compound, space group, case, functional, remark, result, experiment
TiNiGeSi, Pm, +2% uniaxial strain along [100], PET-OMat-S (machine-learned potential), -, atomic volume 14.5 Å3/atom, -
InGaAl2O6, Cm, [001]–[010] shear strain: +0.75%, MACE-MPA-0 (machine-learned potential), -, E(ε) − E(0) 0.042 meV atom⁻¹; τ_shear 0.161 GPa, -
HfZr2TiO8, C222, -, r2SCAN, -, min. optical phonon freq. at Γ (imag. as negative) 96.10 cm^-1, -
FeCoB, Cm, -1.6% uniaxial deformation along [010], PET-OMat-S (machine-learned potential), -, "E(ε) − E(0) 2.220 meV atom⁻¹; uniaxial stress (+ tensile, − compressive) -5.047 GPa", -
Sr3ZrHf2O9, P4/mmm, biaxially strained by +3% in the (001) plane, PBEsol, -, perpendicular strain ε⊥ along the (001) normal -1.141 %, -
PbSnO2S, I4mm, -, r2SCAN, doubtful: it includes the strain energy of another functional's geometry, formation energy -0.96 eV per atom, -
YInAl2N4, P2/m, -, PET-OMAD-S (machine-learned potential), -, min. optical phonon freq. at Γ (imag. as negative) 116.8 cm^-1, -
InGa3Al2N6, Cm, biaxially strained by -2% in the (001) plane, PBE, -, E(ε) − E(0) 9.780 meV atom⁻¹; direction-averaged in-plane stress σip (positive for tension) -6.663 GPa, -
SnSSe, P63mc, "under biaxial strain of +1.6% in the (0001) plane, other dimensions fixed", PBE+D3(BJ), doubtful, "relative permittivity εr (electronic contribution, averaged over directions) 10.28", -
alpha-titanium, P63/mmc, -, PET-OMat-S (machine-learned potential), -, bulk modulus B0 108 GPa, "bulk modulus = 106.4 GPa (polycrystal, 293 K, resonant ultrasound spectroscopy)"
Zn2InAl3O8, R-3m, -, PBE, -, directional harmonic mean hole mass ⟨1/mh*⟩⁻¹ 1.855 m₀, -
GeZnSi2O6, R3, -, SevenNet-l3i5 (machine-learned potential), doubtful: it relaxed to a cell whose proportions differ from the given one's by over 8%, arithmetic mean of the Voigt and Reuss shear moduli 21.15 GPa; isotropic Young's modulus in the Voigt–Reuss–Hill (VRH) scheme 53.60 GPa; C11 225.6 GPa; C12 79.45 GPa; C13 3.04 GPa; C33 6.81 GPa, -
Al2NP, R3m, -2% biaxial strain in the (0001) plane, HSE03, -, computed band-gap energy 0.00 eV, -
LiFeNO4, Pnma, -, MACE-MPA-0 (machine-learned potential), not the ground state, min. optical phonon freq. at Γ (imag. as negative) 89.60 cm^-1, -
Ge2SnO4, Pbam, -, PBEsol, -, atomic volume 14.4 Å3/atom, -
Heusler VFe2Si, -, keeping the MnFe2Si lattice, PBEsol, -, density of states N(E) averaged over approximately EF ± 0.2 eV 0.909 states/eV per atom; ⟨vF⟩ 1.687 10⁵ m/s; spin polarization ratio near the Fermi energy 78.34 %; C12 275.4 GPa; C44 142.5 GPa; maximum site-projected spin moment 0.427 μB, -